Calculated properties

MACE-MPA-0 (machine-learned potential) predicts that Pb3Se2Te (P-3m1) (+0.75% biaxial strain in the (0001) plane) has a strain energy of 0.646 meV atom⁻¹ and an average in-plane stress (tensile positive) of 0.431 GPa.

GGA-PBE predicts that B2 Mo₀.₅W₀.₅ has a Poisson's ratio (Hill) of 0.296, a polycrystalline longitudinal sound velocity of 5.637 km s⁻¹, a transverse wave speed c_T in a polycrystalline solid of 3.037 km s⁻¹ and a θ_D from the mean sound velocity of 400.7 K.

PW91 predicts that B2 NiMn (Pm3̄m, no. 221) has a net magnetization of 2.2 μB per atom.

GGA-PBE predicts that GeGaSbS₄ (I4̄m2, no. 119) has an average volume per atom of 22 Å3/atom.

GFN1-xTB (tight binding) gives Nb₄S₆SeTe (P3m1, no. 156) (remark: without LO-TO splitting) a highest-frequency Γ mode without LO–TO splitting of 367 cm^-1.

HSE06@PBE gives zincblende cadmium telluride (-4.5% axial strain in the [111] direction) a calculated bandgap of 1.1 eV. Experimentally, unstrained CdTe (F-43m) has a band gap of 1.5 eV (bulk).

PET-MAD-S 1.6 (machine-learned potential) predicts that B₂NP (R3m, no. 160) (+2% biaxial strain parallel to (0001), zero out-of-plane strain) (remark: without LO-TO splitting) has a highest-frequency Γ mode without LO–TO splitting of 991 cm^-1.

SevenNet-l3i5 (machine-learned potential) gives ordered Sn₀.₅Ge₀.₅O₂ (P4̄2₁m, no. 113) (+4.5% shear deformation between [001] and [110]) a strain energy of 7.080 meV atom⁻¹ and a τ of 4.518 GPa.

LDA gives plattnerite (lead dioxide) (+1.6% axial strain in the [110] direction) a strain energy of 2.040 meV atom⁻¹ and a σ (uniaxial, tension positive) of 3.311 GPa.

PBE+D3(BJ) gives AuBr (P42/ncm) (+1.2% biaxial strain in the (001) plane) a lowest optical-branch frequency at the BZ center (negative for an imaginary mode) of 22.07 cm^-1, a ⟨ε_∞⟩ of 6.133 and a zero-frequency electronic refractive index (directional average) of 2.477.

GGA-PBE predicts that TiTa₄Ni₃ (I4/mcm, no. 140) has a maximum local spin moment of 0.000 μB.

PET-MAD-S 1.6 (machine-learned potential) predicts that Ga₆BSb₇ (R3m, no. 160) has a lowest optical-branch frequency at the BZ center (negative for an imaginary mode) of 28.69 cm^-1.

PET-OMat-S (machine-learned potential) gives sodium yttrium fluoride (R3̄m, no. 166) (P = 7.5 GPa) an average volume per atom of 13 Å3/atom.

MACE-MPA-0 (machine-learned potential) predicts that InGaAl2Se6 (Cm) has a B_0 of 21 GPa.

PET-OMat-S+D3(BJ) (machine-learned potential) gives 3R-MoS2 (R3m) (at 1.5 GPa) (remark: without LO-TO splitting) a highest-frequency Γ mode without LO–TO splitting of 454 cm^-1. As measured, MoS2 (P63/mmc) at ambient pressure has a highest zone-centre phonon of 470 cm⁻¹ (300 K, infrared reflectivity).

GGA-PBEsol predicts that orthorhombic germanium monosulfide (Pnma, no. 62) (+1% biaxial strain parallel to (100)) has a direction-averaged hole mass m_h (harmonic mean) of 0.499 m0. In experiments on unstrained GeS (orthorhombic layered, Pnma), the hole mass is 2.44 m_e (along c, 77 K, ARPES).